Simulation summary

When ScInS3 (space group P21/m) is calculated with HSE, the computed band gap is 2.04 eV. When PbBi2TeSe3 (space group P21/m) is calculated with r2SCAN+rVV10, the computed band gap is 0.94 eV. We ran r2SCAN+rVV10 on EuCu (space group Pnma) and found that its computed band gap is 0.00 eV. When jacobsite (manganese ferrite) is calculated with HSE, the computed band gap is 1.64 eV. Experiment gives MnFe2O4 (Fd-3m) an optical gap of 1.5 eV (nanostructure, 6 nm, diffuse reflectance).